Ag6SnSb (Pmm2) / DFT-PBEsol / DOS within ~0.2 eV of E_F: 0.235 states/eV per atom
rhombohedral Ru2Co2Ni (R3m, #160) / DFT (LDA) / DOS within ~0.2 eV of E_F: 1.341 states/eV per atom / spin polarization around the Fermi energy: -25.53 % / largest single-site spin moment (m_max): 1.594 Bohr magnetons
Zr3Ta3Ga4 (Amm2) / DFT-PBE / DOS within ~0.2 eV of E_F: 0.706 states/eV per atom
VTaSi2 (R-3m) / TPSS / DOS within ~0.2 eV of E_F: 0.795 states/eV per atom / mean magnitude of the group velocity on the Fermi surface: 3.549 10⁵ m/s
orthorhombic AuGa (Pnma, #62) / DFT-PBEsol / DOS within ~0.2 eV of E_F: 0.227 states/eV per atom / temperature of fusion (T_fus): 637.4 K [expt.: melting point 735 K (experimental phase diagram of Cooke and Hume-Rothery)]
rhombohedral PbSiGe2 (R3m, #160) / DFT-PBE / DOS within ~0.2 eV of E_F: 0.151 states/eV per atom / mean magnitude of the group velocity on the Fermi surface: 6.007 10⁵ m/s
BP (Fm-3m) / DFT (r2SCAN) / DOS within ~0.2 eV of E_F: 0.350 states/eV per atom / mean magnitude of the group velocity on the Fermi surface: 11.72 10⁵ m/s
hcp Pd (P6_3/mmc, #194) / DFT-PBEsol / DOS within ~0.2 eV of E_F: 2.301 states/eV per atom / mean magnitude of the group velocity on the Fermi surface: 2.549 10⁵ m/s / G_VRH: 44.75 GPa / VRH Young's modulus: 125.0 GPa / elastic constant C11: 279.8 GPa / elastic constant C12: 190.0 GPa [expt.: Pd (Fm-3m): Young's modulus 121 GPa (isotropic mean value); Pd (fcc, Fm-3m): shear modulus 43.5 GPa]